Calculated properties

Calculations on RuTiAl (No. 107) with PBEsol+SOC yield a magnetic moment per atom of 0.25 μB/atom.
Measurements on NiCo (alloy, Fm-3m) find a saturation moment per atom of 1.235 μB (magnetic induction). With DFT-r2SCAN, we obtain for NiCo (No. 221) a magnetic moment per atom of 1.34 μB/atom.
With DFT-HSE06, we obtain for Sr2CoO3 (Immm) (on the lattice of Ca2CoO3) a magnetic moment per atom of 0.17 μB/atom.
Calculations on CuBi2MnO6 (C2/m) with BEEF-vdW (remark: not the ground state) yield a magnetic moment per atom of 0.40 μB/atom.
Calculations on NdScSi (No. 139) with DFT-HSE06 yield a magnetic moment per atom of 1.34 μB/atom.
With r2SCAN+rVV10, we obtain for CoGa$_{2}$Se$_{4}$ (No. 121) (+1.5% biaxial strain in the (001) plane) a magnetic moment per atom of 0.00 μB/atom.
With AM05, we obtain for Ba2LaRuO6 (P-1) (remark: not the ground state) a magnetic moment per atom of 0.30 μB/atom.
Calculations on FeIr$_{3}$ (No. 123) with DFT-r2SCAN yield a magnetic moment per atom of 0.00 μB/atom.
Calculations on CaNi$_{4}$O$_{8}$ (No. 166) (-1.5% uniaxial strain along [0001]) with HISS yield a magnetic moment per atom of 0.15 μB/atom.
Calculations on Fe$_{5}$Ga (No. 65) with DFT (LDA) yield a magnetic moment per atom of 1.63 μB/atom.
With DFT-PBEsol, we obtain for NiPt$_{2}$Cu (No. 47) a magnetic moment per atom of 0.33 μB/atom.
With DFT-HSE06, we obtain for Fe8Co2InSn (I4/mmm) (remark: doubtful: it relaxed to a cell whose proportions differ from the given one's by over 8%) a magnetic moment per atom of 2.32 μB/atom.
With DFT-PBEsol, we obtain for TiAg (Pmma) a magnetic moment per atom of 0.16 μB/atom.
With r2SCAN+SOC, we obtain for CsNa2CeCl6 (R3) a magnetic moment per atom of 0.10 μB/atom.
Calculations on MnZnSe$_{2}$ (No. 115) with MGGAC yield a magnetic moment per atom of 0.00 μB/atom.
Calculations on VIrO$_{4}$ (No. 65) with DFT-r2SCAN yield a magnetic moment per atom of 0.11 μB/atom.
With OFR2, we obtain for MoTeS$_{4}$ (No. 10) (+3% biaxial strain in the (100) plane, other dimensions held) a magnetic moment per atom of 0.33 μB/atom.
Calculations on Hf$_{2}$CrN$_{3}$ (No. 71) (+1.5% biaxial strain in the (001) plane, other dimensions held) with DFT-PBEsol yield a magnetic moment per atom of 0.38 μB/atom.
Calculations on TaCrSiC$_{3}$ (No. 156) with TM yield a magnetic moment per atom of 0.25 μB/atom.
With DFT-r2SCAN, we obtain for Mg2Sc2MoWO8 (C2/m) (-0.75% uniaxial strain along [010]) (remark: not the ground state) a magnetic moment per atom of 0.00 μB/atom.
With optB88-vdW, we obtain for InCrO$_{2}$ (No. 166) (+1.5% biaxial strain in the (11-20) plane) a magnetic moment per atom of 0.73 μB/atom.
With r2SCAN+SOC, we obtain for NiCo$_{3}$ (No. 221) (on the lattice of MoCo3) a magnetic moment per atom of 1.58 μB/atom.
With PBEsol+SOC, we obtain for MnSbO$_{2}$I (No. 11) (on the lattice of CdSbO2I) a magnetic moment per atom of 1.00 μB/atom.
Experimentally, CrPt3 (Pm-3m) has a net moment of 0.63 μB/atom (from the magnetisation, on an annealed alloy). With WC, we obtain for L12 CrPt$_{3}$ (-0.75% biaxial strain in the (001) plane) a magnetic moment per atom of 0.66 μB/atom.
Calculations on nickel trifluoride (NiF$_{3}$) (No. 221) with PBEsol+U yield a magnetic moment per atom of 0.25 μB/atom.
With PBEsol+U, we obtain for Sr3VO4 (P2/c) a magnetic moment per atom of 0.00 μB/atom.
With DFT-PBEsol, we obtain for TiAg$_{3}$ (No. 194) a magnetic moment per atom of 0.22 μB/atom.
Calculations on V$_{2}$FeNi$_{9}$ (No. 71) with N12 yield a magnetic moment per atom of 0.28 μB/atom.
With DFT-r2SCAN, we obtain for CrHfAs$_{2}$ (No. 164) (-2% biaxial strain in the (0001) plane) a magnetic moment per atom of 0.00 μB/atom.
Calculations on ZrIrCoAl (No. 216) (+2.4% biaxial strain in the (001) plane) with vdW-DF-cx yield a magnetic moment per atom of 0.25 μB/atom.
With DFT (LDA), we obtain for Sc2Co2MnRuGe4 (C222) (remark: not the ground state) a magnetic moment per atom of 0.08 μB/atom.
With PBEsol+SOC, we obtain for Yb3LuCo8 (P-4m2) (remark: 4f moments left out) a magnetic moment per atom of 0.76 μB/atom.